DFT results

- TiMo3C4 in C2/m, +0.5% biaxial strain in the (001) plane: DFT (PBEsol) volume 10.1 Å³ per atom
- NiWSi in Amm2, under 12 GPa: DFT (PBEsol) volume 11.7 Å³ per atom
- MnS in P6$_3$/mmc: PET-OMat-S (machine-learned potential) (remark: not the ground state) volume 15.1 Å³ per atom [expt.: MnS (F-43m): volume 21.95 Å³/atom (diffraction)]
- GeSi3O8 in C2, +0.8% uniaxial strain along [010]: r2SCAN meta-GGA volume 14.5 Å³ per atom
- Mg2Cd3Zn3O8 in P3m1, -1.2% uniaxial strain along [0001]: MACE-MPA-0 (machine-learned potential) volume 13.9 Å³ per atom
- Nb in Fm$\bar{3}$m: DFT (PBEsol) volume 18.3 Å³ per atom [expt.: Nb (Im-3m): volume 18.56 Å³/atom (diffraction)]
- Cd3F2Br2Cl2 in Fmmm, -1% uniaxial strain along [010]: DFT (PBEsol) volume 27.9 Å³ per atom
- Ga2AlNAs2 in P3m1, -1.5% biaxial strain in the (0001) plane: PET-OMAD-S (machine-learned potential) volume 18.3 Å³ per atom